Calculated properties

crystal	symmetry	case	experimental value	method	result
Pt2SnSi	Pmn21, orthorhombic	-	-	r²SCAN	unit-cell edge length a 3.601 Å; b-axis lattice constant 6.288 Å; c-axis length 6.111 Å; ρ 12.89 g/cc; average nearest-neighbour interatomic distance 2.538 Å; distance from platinum to the closest atom in its first coordination shell 2.453 Å
CdHgZnS3	P3m1, trigonal	-	-	PBEsol	unit-cell edge length a 4.009 Å; c-axis length 9.950 Å; ρ 5.689 g/cc; average nearest-neighbour interatomic distance 2.426 Å
PtNi3SiGe3	Pm, monoclinic	biaxial ε∥ = -1.6%, (001) plane	-	PBEsol	unit-cell edge length a 5.286 Å; b-axis lattice constant 3.424 Å; c-axis length 5.932 Å; ρ 9.547 g/cc; average nearest-neighbour interatomic distance 2.336 Å; distance from germanium to the closest atom in its first coordination shell 2.291 Å
BaSrHf2O6	P4/mmm, tetragonal	biaxial ε∥ = -1%, (001) plane	-	PBEsol	unit-cell edge length a 5.788 Å; c-axis length 4.151 Å; ρ 8.094 g/cc; average nearest-neighbour interatomic distance 2.222 Å; distance from strontium to the closest atom in its first coordination shell 2.894 Å; distance from Sr to its farthest first-shell neighbor 2.897 Å
CuInNF	P3m1	-	-	r²SCAN	unit-cell edge length a 3.578 Å; c-axis length 5.504 Å; ρ 5.752 g/cc; average nearest-neighbour interatomic distance 2.021 Å
ZrTiN2	R-3m, rhombohedral	uniaxially strained by -3.6% along [11-20]	-	PBE	unit-cell edge length a 3.127 Å; c-axis length 15.49 Å; ρ 6.488 g/cc; average nearest-neighbour interatomic distance 2.165 Å; distance from nitrogen to the closest atom in its first coordination shell 2.136 Å; distance from N to its farthest first-shell neighbor 2.273 Å
In8P5As2Sb	R3m	-	-	PBEsol	unit-cell edge length a 4.243 Å; c-axis length 83.46 Å; ρ 5.150 g/cc; average nearest-neighbour interatomic distance 2.571 Å
Ti2HgC2	P4mm	+0.75% uniaxial strain along [110]	-	PBE	unit-cell edge length a 4.022 Å; c-axis length 5.340 Å; ρ 6.157 g/cc; average nearest-neighbour interatomic distance 2.111 Å; distance from mercury to the closest atom in its first coordination shell 2.232 Å; distance from Hg to its farthest first-shell neighbor 2.232 Å
cubic perovskite lead titanate	-	at 8 GPa	PbTiO3 (P4mm) at ambient pressure: density 7.96 g/cm³; PbTiO3 (cubic, Pm-3m) at ambient pressure: a = 3.97 Å	r²SCAN	unit-cell edge length a 3.890 Å; ρ 8.551 g/cc; average nearest-neighbour interatomic distance 2.106 Å; distance from oxygen to the closest atom in its first coordination shell 1.945 Å; distance from O to its farthest first-shell neighbor 1.945 Å; volumetric strain -3.756 %
orthorhombic magnesium germanium nitride	-	uniaxially strained by +3% along [010]	MgGeN2 (wurtzite-derived orthorhombic, Pna21): a = 5.494, b = 6.611, c = 5.166 Å (powder, on the paper's own axes); unstrained MgGeN2 (Pna21): density 4.41 g/cm³ (X-ray density, X-ray powder diffraction)	PBEsol	unit-cell edge length a 5.431 Å; b-axis lattice constant 6.819 Å; c-axis length 5.132 Å; ρ 4.366 g/cc; average nearest-neighbour interatomic distance 1.920 Å; distance from germanium to the closest atom in its first coordination shell 1.860 Å
Si3C2	R3m, rhombohedral	-	-	rev-vdW-DF2	unit-cell edge length a 3.128 Å; c-axis length 42.28 Å; ρ 3.011 g/cc; average nearest-neighbour interatomic distance 1.926 Å; distance from carbon to the closest atom in its first coordination shell 1.624 Å; distance from C to its farthest first-shell neighbor 1.909 Å
Ga2NAs	P3m1	-	-	PBE	unit-cell edge length a 3.646 Å; c-axis length 12.07 Å; ρ 5.459 g/cc; average nearest-neighbour interatomic distance 2.139 Å; distance from gallium to the closest atom in its first coordination shell 1.964 Å; distance from Ga to its farthest first-shell neighbor 2.446 Å
NaAgNiO2	Cmc21, orthorhombic	-	-	PBE+U	unit-cell edge length a 2.824 Å; b-axis lattice constant 10.50 Å; c-axis length 8.384 Å
Ba2SiVS6	P-3m1, trigonal	-	-	PBEsol	unit-cell edge length a 6.625 Å; c-axis length 5.598 Å; ρ 4.261 g/cc; average nearest-neighbour interatomic distance 2.512 Å
GaAlO3	Cm, monoclinic	uniaxially strained by +3% along [100]	-	PBE	unit-cell edge length a 12.55 Å; b-axis lattice constant 2.987 Å; c-axis length 5.743 Å; ρ 4.599 g/cc; average nearest-neighbour interatomic distance 1.847 Å; distance from aluminum to the closest atom in its first coordination shell 1.790 Å
EuScAl8	C2/m, monoclinic	-	-	LDA	unit-cell edge length a 12.04 Å; b-axis lattice constant 4.247 Å; c-axis length 7.828 Å; ρ 3.621 g/cc; average nearest-neighbour interatomic distance 2.648 Å; conventional unit-cell parameter β 108.9 deg
InGaAl2O6	R3, rhombohedral	uniaxially strained by +1.2% along [0001]	-	PBEsol	unit-cell edge length a 5.010 Å; c-axis length 13.50 Å; ρ 5.678 g/cc; average nearest-neighbour interatomic distance 1.913 Å; distance from indium to the closest atom in its first coordination shell 2.076 Å; distance from In to its farthest first-shell neighbor 2.286 Å
ilmenite-type calcium stannate	-	at 6 GPa	CaSnO3 (R-3) at ambient pressure: a = 5.487, c = 15.287 Å (diffraction); CaSnO3 (perovskite type, Pnma) at ambient pressure: density 5.572 g/cm³ (X-ray cell volume)	PBEsol	unit-cell edge length a 5.458 Å; c-axis length 14.90 Å; ρ 5.359 g/cc; average nearest-neighbour interatomic distance 2.082 Å; distance from oxygen to the closest atom in its first coordination shell 2.042 Å; distance from O to its farthest first-shell neighbor 2.397 Å
SnMoSe4	P2/m, monoclinic	-	-	rev-vdW-DF2	unit-cell edge length a 5.733 Å; b-axis lattice constant 3.563 Å; c-axis length 6.908 Å; ρ 6.251 g/cc; average nearest-neighbour interatomic distance 2.582 Å; conventional unit-cell parameter β 92.90 deg
Ga2TeS	R-3m, rhombohedral	biaxial ε∥ = +1%, (10-10) plane	-	r²SCAN	unit-cell edge length a 3.922 Å; c-axis length 19.32 Å; ρ 5.732 g/cc; average nearest-neighbour interatomic distance 2.715 Å; distance from sulfur to the closest atom in its first coordination shell 2.663 Å; distance from S to its farthest first-shell neighbor 2.717 Å
TaNbCN	Pmm2, orthorhombic	uniaxially strained by +1% along [010]	-	PBE	unit-cell edge length a 3.002 Å; b-axis lattice constant 5.804 Å; c-axis length 5.197 Å; ρ 11.00 g/cc; average nearest-neighbour interatomic distance 2.241 Å; distance from nitrogen to the closest atom in its first coordination shell 2.225 Å
MgI2 (magnesium iodide)	R-3m, rhombohedral	biaxial ε∥ = +1.5%, (0001) plane	unstrained MgI2 (P-3m1): density 4.43 g/cm³ (observed density)	PBE+D3(BJ)	unit-cell edge length a 4.186 Å; c-axis length 20.38 Å; ρ 4.481 g/cc; average nearest-neighbour interatomic distance 2.929 Å; distance from iodine to the closest atom in its first coordination shell 2.929 Å; distance from I to its farthest first-shell neighbor 2.929 Å
Hf3Cu4Ge2	P-62m, hexagonal	uniaxially strained by +1.2% along [11-20]	-	r²SCAN	unit-cell edge length a 6.339 Å; c-axis length 3.958 Å; ρ 11.19 g/cc; average nearest-neighbour interatomic distance 2.514 Å; distance from hafnium to the closest atom in its first coordination shell 2.605 Å; distance from Hf to its farthest first-shell neighbor 3.352 Å
Pb2HfSnO6	Pmm2	-0.8% uniaxial strain along [100]	-	PBEsol	unit-cell edge length a 4.064 Å; b-axis lattice constant 8.157 Å; c-axis length 4.167 Å; ρ 9.707 g/cc; average nearest-neighbour interatomic distance 2.129 Å; distance from tin to the closest atom in its first coordination shell 2.017 Å